{"formula": "Ca2MgN2", "sg": "C2/m", "case": "(001) plane strained biaxially by +0.5%", "xc": "AM05", "average volume per atom [Å3/atom]": 17}
{"formula": "CaPbCdO2Cl2", "sg": "Cm", "xc": "GGA-PBEsol", "average volume per atom [Å3/atom]": 20}
{"formula": "Ga2SSe", "sg": "Cm", "xc": "rev-vdW-DF2", "average volume per atom [Å3/atom]": 23}
{"formula": "AgCuFr2Te4Ti", "sg": "C222", "xc": "r²SCAN", "average volume per atom [Å3/atom]": 36}
{"formula": "PtSe6SnTi", "sg": "P3m1", "case": "(0001) plane strained biaxially by +3.6%", "xc": "SCAN+rVV10", "average volume per atom [Å3/atom]": 24}
{"formula": "AlCo2Si2", "sg": "P-3m1", "case": "(10-10) plane strained biaxially by +1.5%", "xc": "optPBE-vdW", "average volume per atom [Å3/atom]": 13}
{"formula": "GeLaNPt", "sg": "P4/nmm", "xc": "r²SCAN", "average volume per atom [Å3/atom]": 18}
{"formula": "InGa3AlN5", "sg": "R3m", "xc": "GFN1-xTB (tight binding)", "average volume per atom [Å3/atom]": 14}
{"formula": "NaLiZnSe2", "sg": "P3m1", "xc": "AM05", "average volume per atom [Å3/atom]": 21}
{"formula": "CdPbSn2Te4", "sg": "Pmmm", "xc": "optB88-vdW", "average volume per atom [Å3/atom]": 32}
{"formula": "Na2Rh", "sg": "Fm-3m", "case": "at 4 GPa", "xc": "GGA-PBEsol", "average volume per atom [Å3/atom]": 21}
{"formula": "AgPd2Pt2Sr", "sg": "Imm2", "xc": "r²SCAN", "average volume per atom [Å3/atom]": 18}
{"formula": "AgAl2LiSe3Te", "sg": "P1", "xc": "vdW-DF-cx", "average volume per atom [Å3/atom]": 26}
{"formula": "Se", "sg": "P3_121", "xc": "PET-OMAD-S+D3(BJ) (machine-learned potential)", "remark": "doubtful: it relaxed to a cell whose proportions differ from the given one's by over 8%", "average volume per atom [Å3/atom]": 22, "experiment": "volume 26.10 Å³/atom (diffraction)"}
{"formula": "C6Ge5Pb3", "sg": "Cm", "xc": "HSE", "average volume per atom [Å3/atom]": 17}
{"formula": "Nb2NiO6", "sg": "C2/m", "xc": "r²SCAN", "average volume per atom [Å3/atom]": 12, "experiment": "Nb2NiO6 (Pbcn): volume 11.09 Å³/atom (diffraction)"}